crystal & symmetry & system & method & remark & result & experiment \\
\hline
Li$_8$TiGeO$_8$ & Amm2, no. 38 & - & LDA & doubtful: it includes the strain energy of another functional's geometry & E$_f$ -2.41 eV atom⁻¹ & - \\
cubic perovskite barium titanium oxide & - & -1% biaxial strain parallel to (111) & WC & - & computed E$_g$^dir 1.807 eV & unstrained BaTiO3 (Pm-3m): band gap 3.41 eV (thermal gap from high-temperature equilibrium conductivity (above 600 C), conductivity minimum vs PO2) \\
CdCo$_2$SnO$_6$ & R3, no. 146 & - & PBEsol+U & - & hole conductivity effective mass (directional harmonic mean) 2.419 m_e & - \\
ordered SrHf$_{0.5}$Zr$_{0.5}$N$_2$ & C2/m, no. 12 & +4.5% axial strain in the [100] direction & PBEsol & doubtful: the gap is so narrow that the bands may be crossed or inverted & computed energy band gap 0.04 eV & - \\
ordered Ti$_{0.5}$Hf$_{0.5}$N & P$\bar{6}$m2, no. 187 & - & r2SCAN & - & computed energy band gap 0.00 eV & - \\
ordered Hg$_{0.5}$Zn$_{0.5}$S$_{0.5}$Te$_{0.5}$ & P3m1, no. 156 & - & PBEsol & - & unit-cell edge length a 4.158 Å; c 7.060 Å; density ρ 6.685 g/cm³; mean nearest-neighbour (NN) spacing 2.519 Å & - \\
ordered Cd$_{0.5}$Zn$_{0.5}$S$_{0.5}$Se$_{0.5}$ & P3m1, no. 156 & +2.4% axial strain in the [0001] direction & LDA & - & hole conductivity effective mass (directional harmonic mean) 0.177 m_e; elastic strain energy 3.912 meV atom⁻¹; axial stress under uniaxial loading (tensile positive) 2.362 GPa & - \\
ZrVS$_4$ & Pc, no. 7 & FM & PBEsol & - & maximum site-projected spin moment 1.099 Bohr magnetons & - \\
ordered InP$_{0.25}$As$_{0.25}$Sb$_{0.5}$ & R3m, no. 160 & +1.5% [1$\bar{1}$00]/[0001] shear strain & PBEsol & - & elastic strain energy 0.432 meV atom⁻¹; shear component of the stress tensor 0.306 GPa & - \\
CoAgTe4 & P2/m & +1.5% biaxial strain in the (001) plane & LDA & - & N(E) within ~0.2 eV of E$_F$ 0.558 states/eV per atom & - \\
ordered In$_{0.5}$Ga$_{0.5}$N & P3m1, no. 156 & at 8 gigapascals & PBE+D3(BJ) & - & lowest zone-centre optic mode frequency (negative when imaginary) 98.25 1/cm & - \\
Hf$_3$In$_2$Ga$_3$ & P$\bar{6}$m2, no. 187 & - & PBE & - & E$_f$ -0.25 eV atom⁻¹ & - \\
SnIn & C2/m, no. 12 & - & MACE-MPA-0 (machine-learned potential) & - & atomic volume 27.4 Å3/atom & - \\
2H-CuAlO2 & P63/mmc & - & WC & - & atomic volume 10.0 Å3/atom & volume 9.99 Å³/atom (diffraction) \\
rock-salt barium telluride & Fm$\bar{3}$m, no. 225 & +1.2% axial strain in the [001] direction & r2SCAN & - & elastic strain energy 1.321 meV atom⁻¹; axial stress under uniaxial loading (tensile positive) 0.783 GPa & - \\
ordered VW$_{0.5}$Mo$_{0.5}$Se$_4$ & P$\bar{6}$m2, no. 187 & lattice fixed to that of V$_2$WMoS$_8$ & rev-vdW-DF2 & - & magnetic moment 0.07 μB per atom & - \\